Within DFT-PBEsol, Ca4Sb2Se (P-6m2) (remark: doubtful) is found to have a static dielectric constant of 15.6.
Within DFT-PBE, NbNa2SbO6 (R3) is found to have a static dielectric constant of 11.8.
Rb2O6IBr (R3m) was studied in r²SCAN+D4, where its static dielectric constant equals 6.5.
B6AsN5 (P31m) was studied in DFT-PBEsol, where its static dielectric constant equals 8.1.
NaCl-type potassium iodide was studied in DFT-PBEsol, where its static dielectric constant equals 5.5. When it is measured, the static permittivity is 5.1 (table mostly at 300 K).
Within DFT-PBEsol, zinc-blende scandium nitride is found to have a static dielectric constant of 13.2. In the lab, ScN (Fm-3m) shows a static permittivity of 29.5 (film, spectroscopic ellipsometry).
SiGeC2 (P-4m2) was studied in DFT-PBE, where its static dielectric constant equals 10.8.
Within DFT-PBE, MgZnO2 (P4/mmm) is found to have a static dielectric constant of 17.8.
MgCa3LiB3N6 (R-3m) was studied in DFT-PBEsol, where its static dielectric constant equals 15.8.
Within DFT-PBEsol, ScInN2 (C2/m) is found to have a static dielectric constant of 42.5.
In2Te5 (I4/m) was studied in DFT-PBEsol (remark: doubtful), where its static dielectric constant equals 24.6.
Within DFT-PBEsol, alpha-gallium oxide (R-3c) is found to have a static dielectric constant of 15.0. Experimentally, Ga2O3 (alpha, corundum, R-3c) has a static permittivity of 18.01 (film, along c, 300 K, infrared ellipsometry with LST relation).